Simulation summary

When V2TiNbO8 in Imm2 is calculated with DFT (LDA), the net magnetic moment μ is 0.2 Bohr magnetons per atom.

When Ta3HfO8 in Pmmm is calculated with PBEsol+U, the mean density of states in a window of roughly ±0.4 eV centred on EF is 0.390 states/eV per atom.

We ran DFT-PBEsol on fcc hafnium and found that its atomic volume is 21 Å³ per atom. In the lab, Hf (P63/mmc) shows a volume of 22.38 Å³/atom (diffraction).

We ran PW91 on SrAl2ZrO6 in R32 and found that its calculated minimum direct band gap is 3.608 eV.

When gamma-Si3N4 in Fd-3m is calculated with revPBE (remark: doubtful: it includes the strain energy of another functional's geometry), the ΔE relative to P31c is 165.2 meV per atom.

We ran DFT (LDA) on Nb3HfO8 in C2/m and found that its mean density of states in a window of roughly ±0.4 eV centred on EF is 0.546 states/eV per atom.

We ran HSE06@PBE on WMoO6 in Pmm2 (-1% biaxial strain in the (010) plane) and found that its calculated minimum direct band gap is 2.170 eV.

When VTi3Si8 in C222 ((001) plane strained biaxially by +1%) is calculated with DFT (LDA), the mean density of states in a window of roughly ±0.4 eV centred on EF is 0.338 states/eV per atom.